First-principles data

cesium phosphate (Cs$_3$PO$_4$) (Pnma, No. 62)
functional: DFT-r2SCAN
shear modulus: 13 GPa
E-modulus: 35 GPa

Al1 Sb1 Te1 Zn1 (R3m, No. 160)
functional: HSE06+D3
calculated band gap E$_g$: 2.16 eV

L12 VPd$_3$
functional: DFT-r2SCAN
cell volume per atom: 14.6 Å³/atom
measured: VPd3 (I4/mmm): volume 14.34 Å³/atom (diffraction)

SrCa7Sn4Se16 (C2/m)
functional: HSEsol
crystallographic density D$_x$: 4.39 g cm⁻³
energy relative to the most stable decomposition products: 48 meV/atom

Al8 Mn4 Th1 (I4/mmm, No. 139)
functional: DFT-r2SCAN
compression modulus: 95 GPa

Ir2 W1 (Cmcm, No. 63), (130) facet
functional: DFT-r2SCAN
specific surface energy: 3.19 J/m²

iron distannide (FeSn$_2$) (I4/mcm, No. 140)
functional: BEEF-vdW
formation enthalpy: 0.05 eV/atom

AlB2-type tantalum diboride (P6/mmm, No. 191), dilute Bi impurity
functional: DFT-r2SCAN
dilute heat of solution of Bi: 7.43 eV
solution energy of Bi at the solubility limit: 7.43 eV
misfit volume of Bi: 11.6 Å^3

Ge3 Sb3 Sc10 (P-62m, No. 189), (0001) facet
functional: r2SCAN+rVV10
specific surface energy: 1.27 J/m²

N1 Pb1 Zr2 (P6$_3$/mmc, No. 194)
functional: DFT-r2SCAN
cell volume per atom: 17.9 Å³/atom

Ba2 La3 Si7 (P-62m, No. 189), dilute P impurity
functional: DFT-r2SCAN
dilute heat of solution of P: -1.27 eV
solution energy of P at the solubility limit: 1.12 eV
misfit volume of P: -0.2 Å^3
change in heat of solution ΔH$_{sol}$ on going from the elemental reference to saturation: 2.38 eV

Ge1 Rb2 Se3 (C2/m, No. 12), start: r²SCAN
functional: G0W0 from r2SCAN
minimum direct band gap E$_g$ (G0W0 on r2SCAN): 3.47 eV
difference between the direct and fundamental band gaps (G0W0 from r2SCAN): 0.11 eV

orthorhombic perovskite praseodymium indate
functional: DFT-HSE06
remark: 4f levels left out
calculated band gap E$_g$: 4.22 eV

Ga4GeSb2Te (I-42m), (102) surface
functional: the study of adsorption in HSE06 (starting from r2SCAN+rVV10's structures)
CO adsorption energy (HSE06): -0.21 eV

TiNb2N (P4/nmm), neutral N vacancy, N-rich
functional: DFT-r2SCAN
E$_{form}$: 3.45 eV

ScMg2Ag (Fm-3m), (311) surface
functional: DFT-r2SCAN
remark: perhaps lowered by a distortion
specific surface energy: 0.93 J/m²

Al8 Cu1 (I4/mmm, No. 139), (301) facet
functional: DFT-r2SCAN
work function Φ: 4.09 eV

Heusler Ni$_2$NbSn
functional: DFT-r2SCAN
calculated band gap E$_g$: 0.00 eV
measured: band gap 0 eV (a metal, no gap)

Au2 Ga2 Sb1 (P-3m1, No. 164), (01-11) facet
functional: DFT-r2SCAN
specific surface energy: 0.28 J/m²

Ca2 Mg2 P3 (C2/m, No. 12)
functional: r2SCAN+rVV10
elongation of the equilibrium crystal shape: 1.02
ECS flatness: 1.08
surface area fraction of the dominant form on the equilibrium crystal shape: 33 %
mean specific surface energy of the Wulff polyhedron: 0.88 J/m²
nanoparticle formation energy (size 5 nm): -0.980 eV/atom
sphericity (Wulff construction): 0.90

Li3Zn2SbO6 (C2/m)
functional: the study of doping limits (r2SCAN, against HSE06's band edges)
n-type doping limit below the conduction band minimum: 1.75 eV
p-type doping limit relative to the valence band maximum: 1.37 eV

Mn2B3 (Cmcm)
functional: r2SCAN, for its lowest face
specific surface energy: 1.89 J/m²
work function: 4.82 eV

B8 Bi1 Fe6 O24 Y1 (P2, No. 3)
functional: r2SCAN+U
largest atomic magnetic moment: 4.04 μ_B
saturation magnetic polarisation J$_s$: 0.00 T
energy of the lowest non-ferromagnetic order relative to the ferromagnetic state: -21 meV per magnetic atom

Cu3 Ir1 Y4 (Im-3m, No. 229)
functional: DFT-r2SCAN
shear modulus: 39 GPa
E-modulus: 103 GPa

cubic antiperovskite lithium oxychloride
functional: DFT-r2SCAN
formation enthalpy: -1.99 eV/atom

Ru1 Ta8 (I4/mmm, No. 139)
functional: RPBE
remark: −2.78 eV on another face
ΔE_N (RPBE): -2.20 eV

chalcopyrite magnesium germanium arsenide
functional: DFT-HSE06
calculated smallest direct gap: 1.51 eV
calculated SOC-corrected band gap: 1.45 eV

Bi4 Ga1 In3 (I-42m, No. 121)
functional: r2SCAN+rVV10
cell volume per atom: 36.2 Å³/atom

Ge1 Ti2 (I4/mcm, No. 140)
functional: DFT-r2SCAN
crystallographic density D$_x$: 5.77 g cm⁻³
energy relative to the most stable decomposition products: 60 meV/atom
cohesive energy: 5.03 eV/atom
total density of states (TDOS) at E$_F$: 0.43 per eV per atom

Cu2 In1 S1 Se2 (P-3m1, No. 164), (01-11) facet
functional: DFT-r2SCAN
specific surface energy: 0.21 J/m²

zircon-type calcium chromate
functional: r2SCAN+rVV10
net magnetic moment μ: 0.00 μ_B/atom

Ge7 O32 W1 Zr8 (I-4, No. 82)
functional: DFT-HSE06
calculated band gap E$_g$: 2.11 eV